Simulation summary

InBP2 (P-3m1), fixed ScBP2 cell
functional: DFT-r2SCAN
mean distance to the nearest neighbour: 2.243 Å
mean distance from the In site to its 6 nearest neighbours: 2.622 Å

Y2ScInN4 (Cm), -2% biaxial strain in the (001) plane
functional: DFT-r2SCAN
energy relative to the unstrained cell: 12.50 meV/atom
mean in-plane stress, positive in tension: -7.764 GPa

MnNi3Al2 intermetallic (P4/mmm)
functional: DFT-r2SCAN
remark: doubtful: it includes the strain energy of another functional's geometry
energy of formation: -0.55 eV per atom

rutile HfO2 (P42/mnm), (001) biaxial strain, ε = +1.6%
functional: DFT-PBEsol
remark: without LO-TO splitting
top optical phonon: 769 cm⁻¹
lab value: unstrained HfO2 (P21/c): highest zone-centre phonon 773 cm⁻¹ (Raman scattering)

magnesium rhodium phosphide (MgRh6P4) (P-6m2)
functional: DFT-r2SCAN
volume: 13.7 Å³ per atom
lab value: volume 13.69 Å³/atom (diffraction)

CdGeAs4N2 (P-6m2)
functional: MACE-MPA-0 (machine-learned potential)
remark: doubtful: it relaxed to a cell whose proportions differ from the given one's by over 8%
volume: 20.0 Å³ per atom

lithium bismuth bromide (LiBiBr4), two-dimensional (2D) nanosheet
functional: LDA+SOC
remark: doubtful
hole mass (harmonic mean over directions): 1.175 m_e

B1 SiC
functional: WC
density of states within about 0.2 eV of the Fermi level: 0.142 states/eV per atom

scandium indium gallium nitride (ScIn2GaN4) (P3m1), +2.4% biaxial strain in (0001), no Poisson relaxation
functional: CHGNet 0.3.0 (machine-learned potential)
energy relative to the unstrained cell: 12.69 meV/atom
mean in-plane stress, positive in tension: 5.551 GPa

Zn2SnSiO6 (R3), applied [0001]–[1-100] shear of +2.25%
functional: DFT-PBE
energy relative to the unstrained cell: 1.377 meV/atom
shear stress: 1.907 GPa

2H-SiGe
functional: optB88-vdW
energy relative to the Cm structure: 24.46 meV/atom

AgLiClBr (P3m1), +3% biaxial strain in the (10-10) plane
functional: PBE+D3(BJ)
remark: without LO-TO splitting
top optical phonon: 309 cm⁻¹

In4PAs2Sb (Pmm2)
functional: DFT-PBE
volume: 30.4 Å³ per atom

ScBiSb2Te6, two-dimensional (2D) nanosheet
functional: DFT-PBEsol
calculated smallest direct gap: 1.169 eV

indium gallium telluride (In3GaTe4) (P3m1)
functional: DFT (LDA)
remark: doubtful: it includes the strain energy of another functional's geometry
energy of formation: -0.27 eV per atom

InGaSbAs (P3m1)
functional: DFT-PBEsol
density: 5.559 g/cm³
mean distance to the nearest neighbour: 2.607 Å
lattice constant a: 4.290 Å
lattice constant c: 7.144 Å
mean distance from the Sb site to its 4 nearest neighbours: 2.716 Å

GeSi3O8 (C2), (001) biaxial strain, ε = +2%
functional: DFT-PBEsol
hole mass (harmonic mean over directions): 2.346 m_e
energy relative to the unstrained cell: 1.352 meV/atom
mean in-plane stress, positive in tension: 0.984 GPa

tantalum molybdenum oxide (TaMoO4) (P-421m)
functional: PET-OMat-S (machine-learned potential)
remark: doubtful: it relaxed to a cell whose proportions differ from the given one's by over 8%
volume: 12.4 Å³ per atom

zirconium palladium sulfide (ZrPdS4) (P2/m)
functional: rev-vdW-DF2
density: 4.489 g/cm³
mean distance to the nearest neighbour: 2.461 Å
lattice constant a: 5.641 Å
lattice constant b: 3.620 Å
lattice constant c: 5.908 Å
β of the conventional cell: 92.31 °

Al2SeS (P-6m2), -0.8% biaxial strain in the (0001) plane
functional: PBE+D3(BJ)
lowest optical phonon at the zone centre (negative if imaginary): 25.59 cm⁻¹

zirconium cobalt phosphide (Zr2Co12P7) (P-6)
functional: DFT-PBE
energy of formation: -0.81 eV per atom

lead cadmium sulfide (PbCd2S3) (Cmmm), fixed BaCd2S3 cell
functional: PBE+rVV10L
density of states within about 0.2 eV of the Fermi level: 0.092 states/eV per atom

GeSiO4 (Cc), (100) biaxial strain, ε = +1%
functional: revTPSS
volume: 15.9 Å³ per atom

NiAgIn2 (C2/m)
functional: DFT-r2SCAN
energy of formation: -0.08 eV per atom